Experiment gives unstrained Sr2CoWO6 (P21/c) an ordered moment of 2.35 μB (powder, for Co, 4 K, neutron diffraction). We ran DFT-r2SCAN on Sr2CoWO6 (strontium cobalt tungstate) (Fm-3m) (same cell size and shape as Ba2CoWO6) and found that its DOS near EF (about ±0.2 eV) is 0.502 states/eV per atom, its spin polarization near EF is -100 % and its largest local spin magnetic moment μ_spin is 2.705 μB.